Simulation summary

WMoS2Se2 (space group P-6m2), -3.6% biaxial strain in the (0001) plane, other dimensions held by GFN1-xTB (tight binding) (remark: doubtful: it relaxed to a cell whose proportions differ from the given one's by over 8%) => calculated smallest direct gap 1.570 eV; vs experimental value: WMoS2Se2 (alloy, P63/mmc): optical gap = 1.74 eV (nanostructure, UV-Vis absorbance)
IrAl3 (space group Pm-3m, cubic) by PET-OMAD-S (machine-learned potential) => formation energy -0.46 eV per atom
Ag5Ti2F13 (space group C2/m), +1% biaxial strain in the (001) plane by DFT (PBEsol) => volume 13.5 Å³/atom
HfZr3O8 (space group P1, triclinic) by HSE06@PBE => calculated smallest direct gap 5.656 eV
Mg3ZnS4 (space group Cm, monoclinic) by DFT (PBE) => lowest zone-center optical phonon frequency (negative if imaginary) 79.00 cm^-1, mean high-frequency relative permittivity 4.438, n_avg (long-wavelength limit, mean over directions) 2.107
ScGaO3 (space group C2/m) by DFT (PBE) => formation energy -2.59 eV per atom
Ba4RuCrO8 (space group P4/mmm, tetragonal) by PBE+U => volume 15.5 Å³/atom
LiCrPO4 (space group I-4, tetragonal) by PET-OMat-S (machine-learned potential) => stiffness matrix element C44 23.14 GPa, ν_VRH 0.312, polycrystalline longitudinal sound velocity 5.721 km/s, polycrystalline transverse sound velocity 2.992 km/s, Debye temperature from elastic wave velocities 427.9 K